Calculated properties

[r2SCAN meta-GGA] LaGaZn (C2/m, no. 12): volume = 22.5 Å³/atom
[r2SCAN meta-GGA] LaGe₂TaO₈ (I4̄, no. 82): volume = 11.3 Å³/atom
[SevenNet-l3i5 (machine-learned potential)] indium metal (Cmcm, no. 63) (remark: doubtful: it relaxed to a cell whose proportions differ from the given one's by over 8%): volume = 27.8 Å³/atom [experiment: In (I4/mmm): volume 26.02 Å³/atom (diffraction)]
[HSE06 hybrid DFT] Sr₂CN₂F₂ (P3̄m1, no. 164), under uniaxial strain of -1% in the [11̄00] direction: volume = 16.8 Å³/atom
[r2SCAN meta-GGA] Hf₄CN₃ (Amm2, no. 38): volume = 12.2 Å³/atom
[r²SCAN+rVV10] Ga5P2As3 (Cm), at 6 GPa: volume = 20.1 Å³/atom
[r2SCAN meta-GGA] A15 Mo₃Al (Pm3̄n, no. 223): volume = 15.2 Å³/atom
[DFT-LDA] 3R-MoSSe (R3m, no. 160), external pressure of 6 GPa: volume = 16.6 Å³/atom